Calculated properties

MgZn2S3 in P6_3mc was studied in r²SCAN (remark: without LO-TO splitting), where its top zone-centre optical mode equals 416 cm-1.
Within HSE, V5Pd in Cmmm (at 4.5 GPa) (remark: without LO-TO splitting) is found to have a top zone-centre optical mode of 315 cm-1.
Ga5Al2P3Sb4 in R3m (at 1.5 GPa) was studied in r²SCAN (remark: without LO-TO splitting), where its top zone-centre optical mode equals 448 cm-1.
zinc-blende BP in F-43m (+3% shear strain between [110] and [001]) was studied in SevenNet-0 (machine-learned potential) (remark: without LO-TO splitting), where its top zone-centre optical mode equals 581 cm-1. Experimentally, unstrained BP (zinc blende, F-43m) has a highest zone-centre phonon of 794 cm⁻¹ (300 K, Raman scattering).
Within MACE-MPA-0 (machine-learned potential), Cr3Si in Fm-3m (on the lattice of Co3Si) (remark: without LO-TO splitting) is found to have a top zone-centre optical mode of 352 cm-1.
Within r²SCAN, 8H-ZnS (remark: without LO-TO splitting) is found to have a top zone-centre optical mode of 342 cm-1. Experiment gives ZnS (F-43m) a highest zone-centre phonon of 277 cm⁻¹ (Raman scattering at room temperature).
Within r²SCAN, Y2CoPtB in P4/mmm (+3% biaxial strain in the (110) plane, other dimensions held) (remark: without LO-TO splitting) is found to have a top zone-centre optical mode of 642 cm-1.
YHf2N3 in P-3m1 (-2% uniaxial strain along [0001]) was studied in HSE (remark: without LO-TO splitting), where its top zone-centre optical mode equals 542 cm-1.
Within HSE12s+SOC, LiAg2Si in Fm-3m (on the lattice of LiCu2Si) (remark: without LO-TO splitting) is found to have a top zone-centre optical mode of 482 cm-1.
Within SevenNet-0 (machine-learned potential), NaBaAgGeSe4 in I-4 (on the lattice of NaBaAgSnSe4) (remark: without LO-TO splitting) is found to have a top zone-centre optical mode of 228 cm-1.
Within bond-order (force field), ZnTe in P6_422 (-2.4% biaxial strain in the (11-20) plane) (remark: doubtful: it relaxed to a cell whose proportions differ from the given one's by over 8%; without LO-TO splitting) is found to have a top zone-centre optical mode of 261 cm-1. In the lab, unstrained ZnTe (zinc blende, F-43m) shows a highest zone-centre phonon of 177 cm⁻¹ (single crystal, 300 K, off-resonance Raman).
Within PET-MAD-S 1.6+D3(BJ) (machine-learned potential), La3CuSnSe7 in P6_3 (-4.5% uniaxial strain along [11-20]) (remark: doubtful; without LO-TO splitting) is found to have a top zone-centre optical mode of 251 cm-1.